barium magnesium phosphide Ba2MgP2 (Cmc21) / DFT (r2SCAN) / calculated direct band gap 1.450 eV
Cd3MnS3Se (Amm2), -1% biaxial strain in the (001) plane / DFT-PBEsol / maximum first-shell bond length around sulfur 2.543 Å / perpendicular strain ε_⊥ along the (001) normal 1.471 %
zinc nickel oxide ZnNiO2 (Pmmm) / DFT-PBEsol / m_e* 1.07 m_0
vanadium selenide VSe (P63/mmc), under biaxial strain of -2.4% in the (10-10) plane / MACE-MPA-0 (machine-learned potential) (remark: not the ground state) / volume 17.8 Å³/atom [experiment: unstrained VSe (P63/mmc): volume 16.59 Å³/atom (diffraction)]